Computed values

Task: estimate the r2SCAN+rVV10 result for RbPbBr<sub>3</sub> (rubidium lead bromide) [P4/mbm].
Answer: largest principal effective mass of holes 0.32 mₑ, splitting between the top two valence bands at the VBM 1.18 eV, smallest vertical gap to the next band up among states near the conduction band edge 0.25 eV and minimum energy spacing between the highest and second-highest valence bands near the band edge 1.04 eV

Task: estimate the PBEsol result for intermetallic YScAu [Pnma].
Answer: direction-averaged CLTE (PBEsol, full QHA, T = 300 K) 11.2 ppm/K and proportion of the expansion from γ > 0 modes offset by γ < 0 modes at 300 K in PBEsol 0.0 %

Task: estimate the HSE06+D3 result for Na2Sn2S3 [C2/m].
Answer: enthalpy of formation -0.82 eV/atom

Q: What does r²SCAN give for RbAu5 [P6/mmm]?
A: The V/N is 22.0 Å³ per atom.
Experiment gives it a volume of 21.29 Å³/atom (diffraction).

Task: estimate the PBEsol, Reuss's bound at 300 K result for TiTaB<sub>4</sub> (titanium tantalum boride) [Immm].
Answer: Reuss-averaged bulk modulus at 300 K (PBEsol) 282 GPa

Q: What does r²SCAN give for CaCu5-type SrPt<sub>5</sub>?
A: The density ρ is 15.75 g/cm³, the cohesive energy is 5.63 eV/atom and the Fermi-level density of states is 0.50 per eV per atom.
Measurements on it find a density of 16.14 g/cm³ (Cu5Ca type).

Task: estimate the anisotropic Eliashberg theory in PBEsol result for intermetallic Li<sub>3</sub>Cu [Pm-3m].
Answer: T<sub>c</sub> (aniso. Eliashberg) 0.4 K

Q: What does r²SCAN give for LiSc<sub>2</sub>O<sub>3</sub> (lithium scandium oxide) [Immm]?
A: The plasma frequency anisotropy ω<sub>p</sub>,mid/ω<sub>p</sub>,max along the principal axes is 0.79, the ⟨ε<sub>2</sub>^inter⟩ (λ = 800–2500 nm) is 0.9, the average 700–1350 nm optical absorption per particle volume for a small spherical nanoparticle in water is 24.3 μm² per μm³ and the average 400–700 nm optical absorption per particle volume for a small spherical nanoparticle in water is 32.1 μm² per μm³.

Task: estimate the r2SCAN+D3 result for SbBr<sub>3</sub> [R3].
Answer: electron band mass 1.07 mₑ

Task: estimate the a calculation of effective masses (r2SCAN on HSE06's structure, without spin-orbit coupling) result for ordered BaHf<sub>0.5</sub>Ti<sub>0.5</sub>O<sub>3</sub> [Fm-3m].
Answer: direction-averaged hole mass 2.028 mₑ, conduction-band density of states effective mass 2.924 mₑ, m*<sub>e</sub> along the lightest axis 0.80 mₑ, largest principal value of the conduction-band effective mass tensor 0.80 mₑ, energy separation to the next conduction band at the CBM 0.00 eV and hole DOS mass 6.773 mₑ

Task: estimate the r2SCAN+rVV10 result for K<sub>3</sub>Ag<sub>2</sub>Cl<sub>5</sub> (potassium silver chloride) [Imm2].
Answer: V/N 26.1 Å³ per atom

Q: What does r²SCAN give for barium monoferrite (BaFe<sub>2</sub>S<sub>4</sub>)?
A: The V/N is 23.0 Å³ per atom.

Q: What does Boltzmann equation in PET-MAD (on a structure that the potential relaxed and DFT didn't) give for ZrO2 [Pbcn] (temperature: 300)?
A: The cutoff MFP giving half of the total lattice thermal conductivity at 300 K by the BTE with a machine-learned force field is 10.9 nm.

Task: estimate the r²SCAN result for rock-salt AgBr [Fm-3m].
Answer: enthalpy of formation -0.46 eV/atom
Measurements on it find a formation enthalpy of -99.16 kJ/mol (298 K).

Task: estimate the r2SCAN+rVV10 result for Ge3SiAs4Se4 [Pnn2].
Answer: total magnetic moment per atom 0.00 μB per atom

Q: What does HSE06, on the structure from r2SCAN, of the electrons alone, at long wavelengths give for HgGaF<sub>4</sub> (mercury gallium fluoride) [P-1]?
A: The birefringence at the HSE06 level is 0.238 and the HSE06 refractive index is 1.654.